In3GaAs3Sb [Cm] by SCAN+rVV10 → theoretical band gap 0.0 eV
tetragonal CuY2ScN [P4/mmm] by HSE06 → theoretical band gap 0.0 eV
tetragonal Sr2CuInO3S [P4/nmm], ε_biax = +1.6% in the (001) plane by AM05 → theoretical band gap 0.7 eV; vs expt.: unstrained Sr2CuInO3S (P4/nmm): band gap = 2.29 eV (powder, diffuse reflectance)
rhombohedral ZnCN2 [R-3m], ε_biax = -2.4% in the (11-20) plane by HSE06 → theoretical band gap 3.3 eV; vs expt.: unstrained ZnCN2 (I-42d): band gap = 4.32 eV (indirect gap)
monoclinic AlGaTe3 [Cc], ε_biax = -1% in the (100) plane by HSE06 → theoretical band gap 1.2 eV
Mg2TaIn [P4/mmm], on the lattice of Mg2HfIn by HSE06 → theoretical band gap 0.0 eV
cubic HfAuNiZn [F-43m] by SCAN → theoretical band gap 0.0 eV
orthorhombic HgMg3S2Se2 [Pmm2] by PBE0 → theoretical band gap 2.9 eV
triclinic K3ZnF6 [P-1] by SOGGA (remark: doubtful: a missing or small moment may come from starting with too little spin, or none) → theoretical band gap 0.0 eV
hexagonal-diamond Ge [P63/mmc], under +4.5% shear between [0001] and [11-20] by B1WC (remark: doubtful: the run may have ended in a false, metastable or unconverged electronic or spin state) → theoretical band gap 0.2 eV
orthorhombic YMoN3 [Ama2], ε_biax = +1.5% in the (010) plane by HSE06 → theoretical band gap 2.0 eV
MgGeO3 ilmenite by HSE06 → theoretical band gap 6.0 eV; vs expt.: MgGeO3 (Pbca): optical gap = 5.68 eV (polycrystal, 295 K, diffuse reflectance)